Simulation summary

Q: What does PBE give for InGaS3 (R32)?
A: The atomic volume is 20.8 Å^3/atom.

Task: estimate the SevenNet-l3i5+D3(BJ) (machine-learned potential) result for hexagonal GeO$_2$.
Answer: atomic volume 13.8 Å^3/atom
As measured, it has a volume of 13.54 Å³/atom (298 K, diffraction).

Task: estimate the PBE result for rhombohedral LiBiO$_3$ (R$\bar{3}$).
Answer: atomic volume 13.0 Å^3/atom

Task: estimate the AM05 result for monoclinic CdZn$_3$O$_4$ (Pm).
Answer: atomic volume 12.9 Å^3/atom

Q: What does optB88-vdW give for HfZrO4 (C2/m)?
A: The atomic volume is 14.4 Å^3/atom.

Task: estimate the PBE+D3(BJ) result for monoclinic Bi$_2$Sb$_2$SeTe$_5$ (Pm).
Answer: atomic volume 31.8 Å^3/atom

Task: estimate the PET-OMat-S (machine-learned potential) result for B33 NiTi.
Answer: atomic volume 13.7 Å^3/atom
When NiTi (P21/m) is measured, the volume is 13.68 Å³/atom (diffraction).

Q: What does vdW-DF give for O1-NiO2 (P-3m1)?
A: The atomic volume is 10.6 Å^3/atom.

Q: What does PBEsol give for rhombohedral NaLi$_3$Nb$_4$O$_{12}$ (R3)?
A: The atomic volume is 10.9 Å^3/atom.

Q: What does PBEsol give for HfZr2N3 (I4/mmm)?
A: The atomic volume is 11.7 Å^3/atom.

Task: estimate the Stillinger-Weber (force field) result for cubic Cd$_3$HgS$_4$ (P$\bar{4}$3m).
Answer: atomic volume 24.9 Å^3/atom

Q: What does PET-MAD-S 1.6 (machine-learned potential) give for tetragonal B$_2$PN (P$\bar{4}$m2)?
A: The atomic volume is 8.8 Å^3/atom.

Q: What does MEAM (force field) give for Cu?
A: The atomic volume is 11.8 Å^3/atom.
When it is measured, the volume is 11.81 Å³/atom (diffraction).

Q: What does PET-OMAD-S (machine-learned potential) give for cubic Na$_7$W (Pm$\bar{3}$)?
A: The atomic volume is 27.9 Å^3/atom.

Task: estimate the LDA result for orthorhombic Ta$_3$W$_5$ (Pmmm).
Answer: atomic volume 16.1 Å^3/atom

Q: What does PBE give for monoclinic Cu$_2$SnS$_3$?
A: The atomic volume is 20.7 Å^3/atom.
Experimentally, Cu2SnS3 (Cc) has a volume of 20.06 Å³/atom (293 K, diffraction).

Q: What does PBEsol give for beta-Ge3N4 (P63/m)?
A: The atomic volume is 12.6 Å^3/atom.

Task: estimate the PBE result for trigonal PtSTe (P3m1).
Answer: atomic volume 21.7 Å^3/atom

Task: estimate the PBEsol result for monoclinic CdZn$_4$S$_4$Te (Cm).
Answer: atomic volume 22.0 Å^3/atom

Q: What does PET-OMAD-S (machine-learned potential) give for orthorhombic ZrTiSi$_2$ (Pmn2$_1$)?
A: The atomic volume is 15.9 Å^3/atom.

Q: What does PET-OMat-S (machine-learned potential) give for InGaNSb (P3m1)?
A: The atomic volume is 22.4 Å^3/atom.

Q: What does SevenNet-l3i5 (machine-learned potential) give for BaHgO2 (R-3m)?
A: The atomic volume is 25.2 Å^3/atom.
When BaHgO2 (P6322) is measured, the volume is 20.59 Å³/atom (diffraction).

Task: estimate the PBEsol result for zinc-blende GaN (F-43m).
Answer: atomic volume 11.4 Å^3/atom
In experiments on GaN (P63mc), the volume is 11.52 Å³/atom (diffraction).

Q: What does PET-MAD-S 1.6 (machine-learned potential) give for cubic TiNbRu$_2$ (Fm$\bar{3}$m)?
A: The atomic volume is 15.4 Å^3/atom.